{"formula": "HfSiO4", "sg": "I-4m2", "case": "+0.75% biaxial strain in the (001) plane", "xc": "LDA", "remark": "without LO-TO splitting", "highest-frequency Γ mode without LO–TO splitting [1/cm]": 806, "measured": "unstrained HfSiO4 (I41/amd): highest zone-centre phonon 1018 cm⁻¹ (Raman spectroscopy)"}
{"formula": "orthorhombic boron nitride (BN)", "sg": "Fmm2", "case": "-1% uniaxial strain along [001]", "xc": "GFN1-xTB (tight binding)", "remark": "without LO-TO splitting", "highest-frequency Γ mode without LO–TO splitting [1/cm]": 1284, "measured": "unstrained BN (hexagonal, P63/mmc): highest zone-centre phonon 1370 cm⁻¹ (Lorentz oscillator parameters from literature infrared data)"}
{"formula": "trigonal S2 Se2 Ti1 Zr1", "sg": "P3m1", "case": "-3% biaxial strain in the (0001) plane", "xc": "SevenNet-0+D3(BJ) (machine-learned potential)", "remark": "without LO-TO splitting", "highest-frequency Γ mode without LO–TO splitting [1/cm]": 358}
{"formula": "cadmium gallate spinel", "case": "-1% biaxial strain in the (001) plane", "xc": "PBEsol", "remark": "without LO-TO splitting", "highest-frequency Γ mode without LO–TO splitting [1/cm]": 698}
{"formula": "rhombohedral scandium aluminate (ScAlO3)", "sg": "R3", "xc": "SevenNet-0 (machine-learned potential)", "remark": "without LO-TO splitting", "highest-frequency Γ mode without LO–TO splitting [1/cm]": 686}
{"formula": "trigonal C1 Ti1 W1", "sg": "P3m1", "case": "at 5 GPa", "xc": "PET-MAD-S 1.6 (machine-learned potential)", "remark": "without LO-TO splitting", "highest-frequency Γ mode without LO–TO splitting [1/cm]": 683}
{"formula": "rhombohedral Ga2 Ge1 Te4", "sg": "R-3m", "xc": "LDA", "remark": "without LO-TO splitting", "highest-frequency Γ mode without LO–TO splitting [1/cm]": 172}
{"formula": "trigonal Cu1 In1 Ni1", "sg": "P3m1", "xc": "SevenNet-0 (machine-learned potential)", "remark": "without LO-TO splitting", "highest-frequency Γ mode without LO–TO splitting [1/cm]": 190}
{"formula": "hexagonal Al1 N1 Sn2", "sg": "P6_3/mmc", "xc": "PET-OMAD-S (machine-learned potential)", "remark": "without LO-TO splitting", "highest-frequency Γ mode without LO–TO splitting [1/cm]": 200}
{"formula": "orthorhombic Au3 Nb1 S2 Te2", "sg": "Cmm2", "xc": "PET-OMat-S (machine-learned potential)", "remark": "doubtful: it relaxed to a cell whose proportions differ from the given one's by over 8%; without LO-TO splitting", "highest-frequency Γ mode without LO–TO splitting [1/cm]": 364}
{"formula": "tetragonal Hf2 La1 Na1 O6", "sg": "I-42m", "xc": "SevenNet-l3i5 (machine-learned potential)", "remark": "without LO-TO splitting", "highest-frequency Γ mode without LO–TO splitting [1/cm]": 801}
{"formula": "cubic perovskite sodium tantalate", "case": "+3% biaxial strain in the (001) plane, other dimensions held", "xc": "SevenNet-0 (machine-learned potential)", "remark": "without LO-TO splitting", "highest-frequency Γ mode without LO–TO splitting [1/cm]": 513}
{"formula": "tetragonal Ge1 Si5", "sg": "I-4m2", "case": "at 1 GPa", "xc": "Tersoff (force field)", "remark": "without LO-TO splitting", "highest-frequency Γ mode without LO–TO splitting [1/cm]": 533}
{"formula": "hexagonal barium hydride chloride (BaHCl)", "sg": "P6_3/mmc", "case": "on the lattice of SrHCl", "xc": "PBEsol", "remark": "doubtful; without LO-TO splitting", "highest-frequency Γ mode without LO–TO splitting [1/cm]": 1167}
{"formula": "rhombohedral antimony", "case": "at 4.5 GPa", "xc": "PET-OMat-S (machine-learned potential)", "remark": "without LO-TO splitting", "highest-frequency Γ mode without LO–TO splitting [1/cm]": 143, "measured": "Sb (A7 (Sb-I), R-3m) at ambient pressure: highest zone-centre phonon 149.8 cm⁻¹ (300 K, Raman spectroscopy)"}
{"formula": "Hg5S3SeTe", "sg": "Imm2", "xc": "Stillinger-Weber (force field)", "remark": "without LO-TO splitting", "highest-frequency Γ mode without LO–TO splitting [1/cm]": 343}
{"formula": "hexagonal Na1 Nb1 S2", "sg": "P6_3/mmc", "case": "-2.25% biaxial strain in the (0001) plane, other dimensions held", "xc": "PBE", "remark": "without LO-TO splitting", "highest-frequency Γ mode without LO–TO splitting [1/cm]": 424}
{"formula": "SnCdSeTe", "sg": "P4/mmm", "case": "on the lattice of SnGeSeTe", "xc": "PBEsol", "remark": "without LO-TO splitting", "highest-frequency Γ mode without LO–TO splitting [1/cm]": 135}
{"formula": "orthorhombic Ge1 O4 Te1", "sg": "Cmmm", "xc": "SevenNet-l3i5 (machine-learned potential)", "remark": "without LO-TO splitting", "highest-frequency Γ mode without LO–TO splitting [1/cm]": 622}
{"formula": "orthorhombic zirconium germanate (ZrGeO4)", "sg": "Pmn2_1", "xc": "MACE-MPA-0+D3(BJ) (machine-learned potential)", "remark": "without LO-TO splitting", "highest-frequency Γ mode without LO–TO splitting [1/cm]": 751, "measured": "ZrGeO4 (I41/a): highest zone-centre phonon 802 cm⁻¹ (powder, Raman spectroscopy)"}
{"formula": "rhombohedral Cd7 S5 Se2", "sg": "R3m", "xc": "PET-MAD-S 1.6+D3(BJ) (machine-learned potential)", "remark": "without LO-TO splitting", "highest-frequency Γ mode without LO–TO splitting [1/cm]": 302}
{"formula": "rhombohedral Al4 As1 P2 Sb1", "sg": "R3m", "xc": "PET-OMat-S (machine-learned potential)", "remark": "without LO-TO splitting", "highest-frequency Γ mode without LO–TO splitting [1/cm]": 422}
{"formula": "tetragonal Nb1 O6 Sr2 Ti1", "sg": "P4/mmm", "xc": "MACE-MPA-0 (machine-learned potential)", "remark": "without LO-TO splitting", "highest-frequency Γ mode without LO–TO splitting [1/cm]": 643}
{"formula": "FeAl", "sg": "Pm-3m", "case": "+0.8% biaxial strain in the (001) plane", "xc": "PET-OMat-S (machine-learned potential)", "remark": "without LO-TO splitting", "highest-frequency Γ mode without LO–TO splitting [1/cm]": 340}
{"formula": "cubic CsO4Cl", "sg": "F-43m", "xc": "SevenNet-l3i5 (machine-learned potential)", "remark": "without LO-TO splitting", "highest-frequency Γ mode without LO–TO splitting [1/cm]": 1002}
{"formula": "trigonal Cd1 Mo1 O6 Si1", "sg": "P312", "xc": "PET-OMat-S+D3(BJ) (machine-learned potential)", "remark": "without LO-TO splitting", "highest-frequency Γ mode without LO–TO splitting [1/cm]": 761}
{"formula": "α-beryllium sulfate", "case": "at 2 GPa", "xc": "PBE", "remark": "without LO-TO splitting", "highest-frequency Γ mode without LO–TO splitting [1/cm]": 1076}
{"formula": "trigonal Al3 Cu1 Pt1", "sg": "P-3m1", "xc": "EAM (force field)", "remark": "doubtful: it relaxed to a cell whose proportions differ from the given one's by over 8%; without LO-TO splitting", "highest-frequency Γ mode without LO–TO splitting [1/cm]": 328}
{"formula": "α-GeTe", "sg": "R3m", "case": "+2.4% uniaxial strain along [0001], other dimensions held", "xc": "RPBE", "remark": "without LO-TO splitting", "highest-frequency Γ mode without LO–TO splitting [1/cm]": 155, "measured": "unstrained GeTe (rhombohedral, R3m): highest zone-centre phonon 123 cm⁻¹ (A1 mode, Raman)"}
{"formula": "InCu3O2", "sg": "R-3m", "case": "+1.2% biaxial strain in the (0001) plane", "xc": "PW91", "remark": "without LO-TO splitting", "highest-frequency Γ mode without LO–TO splitting [1/cm]": 590}
{"formula": "akimotoite (magnesium metasilicate)", "case": "+1.5% biaxial strain in the (0001) plane", "xc": "r²SCAN", "remark": "without LO-TO splitting", "highest-frequency Γ mode without LO–TO splitting [1/cm]": 780, "measured": "unstrained MgSiO3 (R-3): highest zone-centre phonon 802 cm⁻¹ (powder, 293 K, Raman spectroscopy)"}
{"formula": "rhombohedral C1 Mo2 Si1", "sg": "R-3m", "xc": "PET-MAD-S 1.6 (machine-learned potential)", "remark": "without LO-TO splitting", "highest-frequency Γ mode without LO–TO splitting [1/cm]": 605}